DFT results

[DFT (r2SCAN)] PtCu6Zn in P4/mmm, Sn substituting for Zn, 1 in 4: lattice parameter along the a axis = 5.193 angstrom, c = 3.701 angstrom, avg. dopant–NN distance (12 neighbors) = 2.654 angstrom, lattice volume change on a per-atom basis = 2.128 %
[DFT (r2SCAN)] ZrNi3Zn2 in P-3m1, trigonal: lattice parameter along the a axis = 4.180 angstrom, c = 10.41 angstrom, density = 8.388 g/cm3, mean nearest-neighbour (NN) spacing = 2.492 angstrom, closest atom–atom distance = 2.377 angstrom
[DFT (r2SCAN)] inverse spinel NiFe2O4 in Imma, orthorhombic: lattice parameter along the a axis = 5.930 angstrom, unit cell dimension b = 5.958 angstrom, c = 8.350 angstrom
[DFT (r2SCAN)] Ge3Si2 in I-4m2, tetragonal: lattice parameter along the a axis = 3.941 angstrom, c = 27.83 angstrom
[DFT (r2SCAN)] Cd10Hg2SbSe11 in R3, rhombohedral: lattice parameter along the a axis = 7.526 angstrom, c = 43.19 angstrom
[DFT (r2SCAN)] Y4Zn3Al in Pmmm, orthorhombic, point defect Hf(Y) (next to 2 Al and 6 Zn), substituted fraction x = 1/16: lattice parameter along the a axis = 3.557 angstrom, unit cell dimension b = 5.032 angstrom, c = 10.06 angstrom, avg. dopant–NN distance (8 neighbors) = 2.922 angstrom, lattice volume change on a per-atom basis = -1.700 %
[DFT (r2SCAN)] Zr5AlPb2 in C2/c, monoclinic, point defect Ga(Al), substituted fraction x = 1/4: lattice parameter along the a axis = 12.61 angstrom, unit cell dimension b = 11.31 angstrom, c = 5.574 angstrom, avg. dopant–NN distance (10 neighbors) = 2.878 angstrom, lattice volume change on a per-atom basis = -0.295 %
[hybrid DFT (HSE06)] HfTiS4 in P2_1, monoclinic: lattice parameter along the a axis = 5.943 angstrom, unit cell dimension b = 6.165 angstrom, c = 6.210 angstrom, density = 5.240 g/cm3, mean nearest-neighbour (NN) spacing = 2.434 angstrom, β (conventional cell) = 98.97 deg
[DFT (r2SCAN)] Cu2PSe4 in I-42m, tetragonal, point defect Te(Se), substituted fraction x = 1/20: lattice parameter along the a axis = 5.680 angstrom, c = 9.874 angstrom, avg. dopant–NN distance (3 neighbors) = 2.516 angstrom, lattice volume change on a per-atom basis = 1.075 %
[DFT (r2SCAN)] NiAg7 in Fm-3m, cubic, point defect Mg(Ag) (next to 12 Ag), substituted fraction x = 1/28: lattice parameter along the a axis = 8.066 angstrom, avg. dopant–NN distance (12 neighbors) = 2.847 angstrom, lattice volume change on a per-atom basis = 0.076 %
[DFT (r2SCAN)] ScGe in Cmcm, As substituting for Ge, 12.5% As: lattice parameter along the a axis = 3.953 angstrom, unit cell dimension b = 10.12 angstrom, c = 3.812 angstrom, avg. dopant–NN distance (9 neighbors) = 2.822 angstrom, lattice volume change on a per-atom basis = 0.073 %
[DFT (r2SCAN)] Ca6S5 in C2/m, monoclinic, point defect N(S) (site 3 of 3), substituted fraction x = 1/15: lattice parameter along the a axis = 6.920 angstrom, unit cell dimension b = 11.97 angstrom, c = 6.902 angstrom, avg. dopant–NN distance (6 neighbors) = 2.548 angstrom, lattice volume change on a per-atom basis = -1.926 %
[r2SCAN+D3(BJ)] Hf3Ti2S4Se6 in Cm, monoclinic: lattice parameter along the a axis = 22.40 angstrom, unit cell dimension b = 3.623 angstrom, c = 8.670 angstrom, density = 5.981 g/cm3, mean nearest-neighbour (NN) spacing = 2.529 angstrom, β (conventional cell) = 103.3 deg
[DFT (r2SCAN)] Ba19LaAu8Bi4 in C2/m: lattice parameter along the a axis = 12.82 angstrom, unit cell dimension b = 15.34 angstrom, c = 12.77 angstrom
[DFT (r2SCAN)] Ti3Mo2Co in P4/mmm: lattice parameter along the a axis = 3.099 angstrom, c = 9.325 angstrom, density = 7.314 g/cm3, mean nearest-neighbour (NN) spacing = 2.675 angstrom, closest atom–atom distance = 2.641 angstrom
[DFT (r2SCAN)] Cs2ScCoBr6 in P-3m1: lattice parameter along the a axis = 7.716 angstrom, c = 6.205 angstrom, density = 4.407 g/cm3, mean nearest-neighbour (NN) spacing = 2.889 angstrom, closest atom–atom distance = 2.647 angstrom
[DFT (r2SCAN)] GeSe2 in I-42d, tetragonal: lattice parameter along the a axis = 5.959 angstrom, c = 9.535 angstrom; vs measured: a = 5.731, c = 9.691 Å (powder X-ray diffraction)
[DFT (r2SCAN)] Mg2Hf2Pt3 in R-3m: lattice parameter along the a axis = 4.601 angstrom, c = 21.66 angstrom, density = 12.43 g/cm3, mean nearest-neighbour (NN) spacing = 2.736 angstrom, closest atom–atom distance = 2.715 angstrom
[DFT (PBEsol)] MnAl in P4/mmm, tetragonal, point defect Zr(Mn), substituted fraction x = 1/16: lattice parameter along the a axis = 2.736 angstrom, c = 3.522 angstrom, avg. dopant–NN distance (12 neighbors) = 2.750 angstrom, lattice volume change on a per-atom basis = 3.484 %
[DFT (r2SCAN)] Ba6Mg2In in Fmmm, orthorhombic: lattice parameter along the a axis = 6.177 angstrom, unit cell dimension b = 15.54 angstrom, c = 18.56 angstrom, density = 3.680 g/cm3, mean nearest-neighbour (NN) spacing = 3.668 angstrom, closest atom–atom distance = 3.653 angstrom
[DFT (r2SCAN)] InTe in Fm-3m, cubic: lattice parameter along the a axis = 6.231 angstrom; vs measured: a = 6.154 Å (NaCl type, metastable, retained from high pressure, X-ray powder diffraction)
[rVV10] Hf3V2Se10 in P-1, triclinic, point defect Bi(Se) (site 4 of 5), substituted fraction x = 1/20: lattice parameter along the a axis = 3.680 angstrom, unit cell dimension b = 8.911 angstrom, c = 11.56 angstrom, lattice volume change on a per-atom basis = 2.611 %
[DFT (r2SCAN)] Ga5AlP5As in P3m1, Si substituting for P (site 1 of 5), 1 in 15: lattice parameter along the a axis = 3.869 angstrom, c = 19.25 angstrom, avg. dopant–NN distance (4 neighbors) = 2.381 angstrom, lattice volume change on a per-atom basis = 0.446 %
[DFT (r2SCAN)] MgLa4Zn in P4/mmm, Al substituting for Mg, 1 in 4: lattice parameter along the a axis = 3.911 angstrom, c = 12.28 angstrom, avg. dopant–NN distance (8 neighbors) = 3.308 angstrom, lattice volume change on a per-atom basis = -0.932 %
[DFT (r2SCAN)] Ag5In in P-62m, hexagonal, point defect Pb(In), substituted fraction x = 1/6: lattice parameter along the a axis = 5.097 angstrom, c = 4.836 angstrom, avg. dopant–NN distance (12 neighbors) = 2.997 angstrom, lattice volume change on a per-atom basis = 1.040 %
[DFT (r2SCAN)] Ga2SSeTe in Cm, monoclinic, point defect Cl(Se), substituted fraction x = 1/6: lattice parameter along the a axis = 12.74 angstrom, unit cell dimension b = 4.010 angstrom, c = 5.782 angstrom, avg. dopant–NN distance (2 neighbors) = 2.386 angstrom, lattice volume change on a per-atom basis = 1.382 %
[hybrid DFT (HSE06)] LiBeN in P2_1/c, monoclinic, point defect P(N), substituted fraction x = 1/16: lattice parameter along the a axis = 4.599 angstrom, unit cell dimension b = 4.792 angstrom, c = 5.837 angstrom, avg. dopant–NN distance (3 neighbors) = 2.063 angstrom, lattice volume change on a per-atom basis = 5.100 %
[DFT (r2SCAN)] BaTeS3 in Pnma, orthorhombic: lattice parameter along the a axis = 7.555 angstrom, unit cell dimension b = 6.965 angstrom, c = 11.06 angstrom
[DFT (r2SCAN)] BaMg3La2 in P4/mmm, tetragonal: lattice parameter along the a axis = 4.072 angstrom, c = 12.54 angstrom
[DFT (PBEsol)] CaCo3Ga2 in P6/mmm: lattice parameter along the a axis = 5.130 angstrom, c = 3.798 angstrom
[DFT (r2SCAN)] Ba2Sr2Zn in Fmmm, orthorhombic: lattice parameter along the a axis = 5.933 angstrom, unit cell dimension b = 5.935 angstrom, c = 27.68 angstrom, density = 3.512 g/cm3, mean nearest-neighbour (NN) spacing = 3.791 angstrom, mean Ba–neighbor distance (13 nearest neighbors) = 4.064 angstrom
[rVV10] PtTeSe4 in C2/m: lattice parameter along the a axis = 12.37 angstrom, unit cell dimension b = 3.902 angstrom, c = 7.124 angstrom